According to HSE06, Sr2ZrSnO6 (P4/m) has a theoretical bandgap energy of 5.10 eV.
At the PBEsol+D3(BJ) level, WMoSe2Te2 (P-6m2) (remark: doubtful: it includes the strain energy of another functional's geometry) shows a heat of formation of -0.36 eV atom⁻¹.
At the PET-OMat-S+D3(BJ) (machine-learned potential) level, tungsten disulfide (WS2) (P63/mmc) ((0001) in-plane biaxial strain of +2%) shows a volume per atom of 18.2 Å³/atom. Measurements on unstrained WS2 (P63/mmc) find a volume of 17.68 Å³/atom (diffraction).
At the r2SCAN level, PdAl2Si2 (P-3m1) (remark: doubtful: it includes the strain energy of another functional's geometry) shows a heat of formation of -0.01 eV atom⁻¹.
At the PET-OMat-S (machine-learned potential) level, Mo3C (Pnma) shows a heat of formation of 0.01 eV atom⁻¹.
According to PBEsol, rock-salt rubidium chloride ((001) in-plane biaxial strain of -1.5%) has an E(ε) − E(0) of 2.556 meV atom⁻¹ and an average in-plane stress (tensile positive) of -0.729 GPa.
According to HSEsol, Ga2Al2P3As (R3m) has a theoretical lowest direct bandgap of 2.130 eV.
According to LDA, stishovite (SiO2) (P42/mnm) has a theoretical lowest direct bandgap of 5.541 eV. Experiment gives it an optical gap of 8.75 eV (single crystal, 290 K, optical absorption threshold).
According to PET-OMAD-S (machine-learned potential), cadmium diarsenide (CdAs2) (I4122) ((001) in-plane biaxial strain of -1%) has a volume per atom of 24.5 Å³/atom.
According to PBEsol, an atomically thin sheet of ordered VS1.5Se0.5 (+1% equibiaxial in-plane strain) has a mean density of states in a window of roughly ±0.2 eV centred on E_F of 0.530 states/eV per atom, a spin polarisation of the electronic states near the Fermi level of -21.74 %, a highest spin magnetic moment among all atomic sites of 0.746 μ_B, an E(ε) − E(0) of 1.903 meV atom⁻¹ and an average in-plane stress (tensile positive) of 1.217 N/m.
At the PET-OMat-S (machine-learned potential) level, MnFeNi6 (P4/mmm) shows a heat of formation of -0.11 eV atom⁻¹.
According to r2SCAN, TiWAl6 (C2/m) (-1.5% uniaxial strain parallel to [010]) has a lattice constant a of 9.230 angstrom, a cell length b of 3.721 angstrom, a length of lattice vector c of 7.674 angstrom, a crystallographic density D_x of 5.446 g cm⁻³, a mean nearest-neighbour distance of 2.669 angstrom and a d_min(Ti–first shell) of 2.670 angstrom.
According to PBE, Nb2Mo4Co7 (R3m) has a magnetic moment of 0.08 Bohr magnetons per atom.
According to Stillinger-Weber (force field), CdZnSeTe (Pmm2) ((100) in-plane biaxial strain of -0.8%) has a volume per atom of 27.8 Å³/atom.
According to PBEsol, cubic cadmium selenide (F-43m) has a polycrystalline Poisson's ratio ν (Hill average) of 0.364, a polycrystalline longitudinal sound velocity of 3.607 km/s, an aggregate shear-wave velocity V_S of 1.665 km/s and a Debye temperature from elastic constants of 183.9 K. When CdSe (P63mc) is measured, the Poisson's ratio is 0.37, the longitudinal speed of sound is 3.86 km/s (single crystal, 300 K, piezoelectrically active mode), the transverse speed of sound is 1.622 km/s (polycrystal, 295 K, ultrasonic pulse-echo) and the Debye temperature is 180 K.
According to r2SCAN, ordered Ag2S0.5Se0.5 (Amm2) (remark: doubtful: it relaxed to a cell whose proportions differ from the given one's by over 8%) has an average electron effective mass of 0.26 mₑ.
At the PET-OMat-S (machine-learned potential) level, Hf2Nb2CN3 (Pm) (ε_biax = +1.5% in the (001) plane, all other strains zero) shows an E(ε) − E(0) of 9.662 meV atom⁻¹ and an average in-plane stress (tensile positive) of 8.703 GPa.
According to PBEsol, InAuSb2 (P3m1) has a heat of formation of 0.08 eV atom⁻¹.
At the PBE level, α-sodium iridate (+2.25% uniaxial strain parallel to [100]) shows a magnetic moment of 0.17 Bohr magnetons per atom.
At the r2SCAN+D3(BJ) level, rock-salt silver chloride (Fm-3m) ((001) in-plane biaxial strain of +2%) shows a volume per atom of 21.2 Å³/atom. As measured, unstrained AgCl (Fm-3m) has a volume of 21.33 Å³/atom (diffraction).
According to PBE, C3Sn3N8 (P-6) (at 10 GPa) has a lattice constant a of 7.474 angstrom, a length of lattice vector c of 2.902 angstrom, a crystallographic density D_x of 5.964 g cm⁻³, a mean nearest-neighbour distance of 1.630 angstrom and a mean C-site bond distance (CN = 4) of 1.560 angstrom.
According to PET-OMat-S (machine-learned potential), Cd2GeSiO6 (R3) (+0.8% uniaxial strain parallel to [0001]) has an E(ε) − E(0) of 0.399 meV atom⁻¹ and a uniaxial stress (tension positive) of 1.447 GPa.
According to BLYP, 3C-silicon carbide (F-43m) (remark: doubtful: it includes the strain energy of another functional's geometry) has a heat of formation of -0.28 eV atom⁻¹. Measurements on it find a formation enthalpy of -62.7 kJ/mol, or -0.325 eV/atom (3C, 298 K).
At the r2SCAN+SOC level, alpha-W2C (P-3m1) shows a volume per atom of 12.5 Å³/atom.
According to PET-OMAD-S (machine-learned potential), hunchunite (Au2Pb) ((001) in-plane biaxial strain of +1.6%) (remark: without LO-TO splitting) has a highest optical phonon frequency at Γ of 175 cm⁻¹.
According to PBEsol+D3, ilmenite CdSnO3 (R-3) (-1.5% biaxial strain in the (0001) plane) has an average electron effective mass of 0.16 mₑ.
According to rVV10, GeBi3SbTe7 (P3m1) has an average electron effective mass of 0.11 mₑ.
At the r2SCAN level, an atomically thin sheet of palladium ditelluride (PdTe2) (+2% equibiaxial in-plane strain) shows a valence band maximum below the vacuum level of 5.38 eV.
At the HSE06@PBE level, PbSnAs2 (R3m) (remark: doubtful: the step to a band edge, which was taken from another method's bands, may not hold here) shows a theoretical bandgap energy of 0.62 eV.
According to MACE-MPA-0 (machine-learned potential), MnSbSe2I (C2/m) ((001) in-plane biaxial strain of +3%) has a volume per atom of 29.3 Å³/atom. As measured, unstrained MnSbSe2I (C2/m) has a volume of 27.15 Å³/atom (153 K, diffraction).
At the LDA level, antiperovskite MnFe3N shows a magnetic moment of 1.98 Bohr magnetons per atom.
At the PBE level, Sr2HfSnO6 (P4/mcc) shows a volume per atom of 13.8 Å³/atom.